First-principles data

Compound, Symmetry, Case, Functional, Remark, Result, measured
Cu2SiTe2S, Cc, -, HSE06, -, computed band gap 0.74 eV, -
YGaI, P-3m1, -, r2SCAN+rVV10, -, computed band gap 0.00 eV, -
cubic lanthanum silicide (La4Si3), I-43d, -, "r2SCAN, Reuss's bound at 300 K", -, Reuss bulk modulus at 300 K by r2SCAN 50.2 GPa, -
monoclinic rubidium potassium tungsten oxide (RbKWO4), Cm, -, r2SCAN, -, volume 19.4 Å³ per atom, -
tetragonal cesium gold scandium iodide (Cs2AuScI6), P4/mmm, -, r2SCAN+rVV10, -, computed band gap 0.62 eV, -
matlockite-type bismuth oxyiodide, -, -, r2SCAN+rVV10, -, "lowest optical vibration at Γ 46 cm⁻¹; highest vibration at Γ, with the longitudinal shift 497 cm⁻¹; mean frequency of the polar vibrations 51 cm⁻¹", -
orthorhombic CaInAl intermetallic, Pnma, -, r2SCAN, -, formation energy -0.43 eV per atom, -
monoclinic NbP5O15, C2, -, r2SCAN, -, volume 13.9 Å³ per atom, -
orthorhombic barium platinum copper phosphide (Ba2PtCuP2), Pmm2, -, PBEsol, -, volume 22.9 Å³ per atom, -
sylvanite AgAuTe4, -, -, r2SCAN+rVV10, -, volume 28.4 Å³ per atom, volume = 27.81 Å³/atom (diffraction)
trigonal lithium zirconium nitride (Li2ZrN2), P-3m1, -, r2SCAN, -, harmonic heat capacity per volume at 298 K by r2SCAN 2.91 MJ/(m³·K), -
monoclinic RuSi2P2, Cc, -, r2SCAN, without LO-TO splitting, highest zone-center phonon 527 cm⁻¹, -
orthorhombic mercury aluminum sulfide (HgAlS2), Pbam, -, r2SCAN, -, electronic permittivity by r2SCAN 6.15, -
tetragonal barium cobalt phosphide (BaCo2P2), I4/mmm, -, r2SCAN, -, formation energy -0.86 eV per atom, -
Fe2P-type palladium silicide, -, "wavelength: 633, thickness: 10", "r2SCAN, for the best-conducting or the mean polarisation", -, energy of the lowest plasmon for the best-conducting or the mean polarisation 16.39 eV, -
hexagonal sodium tin arsenide (NaSnAs), P63mc, -, "r2SCAN+rVV10, averaged at 300 K", -, mean hole mass 0.45 mₑ, -
Na3MoO3N, Cm, -, r2SCAN+rVV10, -, volume 15.6 Å³ per atom, Na3MoO3N (Pmn21): volume = 15.96 Å³/atom (diffraction)
cubic thorium monoselenide (ThSe), Fm-3m, -, PBEsol, -, ratio of the highest to the lowest resistivity by direction 1.00; phonon-limited resistivity at 300 K along the best direction 12.51 μΩ cm; resistivity at 300 K of a square wire 8 nm wide 22.6 μΩ cm; Drude lifetime of the electrons at 300 K 12.6 fs; plasma energy in PBEsol 5.56 eV; phonon-limited resistivity at 77 K by Ziman's formula 2.73 μΩ cm, -
monoclinic calcium niobium oxynitride (CaNbO2N), Cc, -, r2SCAN+rVV10, -, density 4.76 g/cm³; energy above competing phases 12 meV/atom; cohesive energy 6.49 eV/atom, -
wurtzite BP, P63mc, -, HSE06, -, computed band gap 1.68 eV, "BP (adamantine, F-43m): band gap = 2.0 eV (300 K)"
TlMgCl3, Pm-3m, -, r2SCAN+rVV10, -, "lowest optical vibration at Γ 37 cm⁻¹; highest vibration at Γ, with the longitudinal shift 349 cm⁻¹; polar coupling factor 1/ε∞ − 1/ε0 0.243", -
FeAsS, P21/c, -, HSE06, -, computed least direct gap 1.65 eV, band gap = 0.78 eV
LaBiOS2, P21/m, -, rev-vdW-DF2, -, volume 22.9 Å³ per atom, -
trigonal strontium yttrium platinum antimonide (SrYPt2Sb2), P-3m1, -, "phonons alone in r2SCAN, at 300 K", -, mean free path of electrons at 300 K in r2SCAN 8.5 nm, -
cubic sodium boride (NaB6), Pm-3m, -, PBEsol with the coupling to phonons, -, Sommerfeld coefficient γ 3.12 mJ/(mol K²), -
trigonal BaIr2AsP, P31, -, r2SCAN, -, formation energy -0.85 eV per atom, -
tetragonal copper beryllium hafnium telluride (Cu2BeHfTe4), P-42m, -, r2SCAN, -, formation energy -0.47 eV per atom, -
tetragonal La2ThIn intermetallic, P4/mmm, -, r2SCAN+rVV10, -, volume 31.0 Å³ per atom, -
hexagonal protactinium boride (PaB2), P6/mmm, -, "PBEsol, quasi-harmonic to first order", -, mean linear thermal expansion at 300 K by PBEsol 5.4 10⁻⁶/K; mean linear thermal expansion from 300 to 1000 K by PBEsol 7.2 10⁻⁶/K; mean Grüneisen parameter at 300 K by PBEsol 1.27, -
tetragonal Tl4GeO4, I41/a, -, G0W0@r2SCAN (with r2SCAN's spin-orbit coupling added), -, computed least direct gap by G0W0 with spin-orbit coupling 3.09 eV; computed excess of the least direct gap over the band gap by G0W0 with spin-orbit coupling 0.00 eV, -
Si3Cl4F4, P1, -, "G0W0@r2SCAN, before the exciton", -, "computed band gap by G0W0, before the exciton 4.25 eV", -
tetragonal gold(I) chloride (AuCl), P42/ncm, -, r2SCAN+rVV10, -, formation energy -0.30 eV per atom, "AuCl (I41/amd): formation enthalpy = -35 kJ/mol, or -0.18 eV/atom (298 K, thermochemical tables)"